DFT results

Ag₄WO₄ (I4/mmm), (001) surface, 7.3 Å thick | GGA-PBE | E_vac − E_CBM 4.9 eV
AlOF (aluminium oxyfluoride) (Pmmn), 2D form, 3 ML | PBEsol+D3(BJ) | E_vac − E_CBM 2.5 eV
BiSbSe₂Te (C2/m), 2D form, 1 layer thick | PBE+D3(BJ) | E_vac − E_CBM 4.7 eV
ZrGeO4 (I41/a), (001) surface, 10.5 Å film | r²SCAN | E_vac − E_CBM 3.4 eV
ZnO (zinc(II) oxide), (10-10) surface, 8.4 Å thick | PW91 | E_vac − E_CBM 4.8 eV; vs experiment: electron affinity 4.6 eV ((10-10) face)
InGaAlAs3 (P3m1), (11-20) surface, 4.1 Å film | revPBE | E_vac − E_CBM 3.3 eV
zinc-blende CdSe (F-43m), (110) surface, 13.2 Å film | GGA-PBE | E_vac − E_CBM 4.6 eV; vs experiment: CdSe (hexagonal, P63mc): electron affinity 4.95 eV
NaKCl₂ (R-3m), (11-20) surface, 4.3 Å thick | revPBE | E_vac − E_CBM 1.5 eV
InGaN₂ (Pmc2₁), (010) surface, 11.8 Å thick | HSE06@PBE | E_vac − E_CBM 4.6 eV
GeCrTe₃, substitutional Al impurity at the Cr site in a sheet, dopant: Al, 25% | PBE+U | E_vac − E_CBM 4.4 eV
LiZnP (F-43m), (110) surface, 18.3 Å film | WC | E_vac − E_CBM 2.9 eV
Ga₄PAs₃ (Cm), (010) surface, 10.1 Å thick | GGA-PBE | E_vac − E_CBM 4.1 eV
wurtzite-derived zinc silicon nitride, (100) surface, 10.5 Å thick | HSE06@PBE | E_vac − E_CBM 3.0 eV
GaS (P63mc), sheet, 2 layers | r2SCAN+D3(BJ) | E_vac − E_CBM 3.8 eV
Mg5ZnO6 (Cmmm), (010) surface, 12.7 Å film | HSE06 | E_vac − E_CBM 1.5 eV
InGaSe₂ (P3m1), 2D form, 1 layer thick | PBEsol+D3 (remark: doubtful) | E_vac − E_CBM 4.3 eV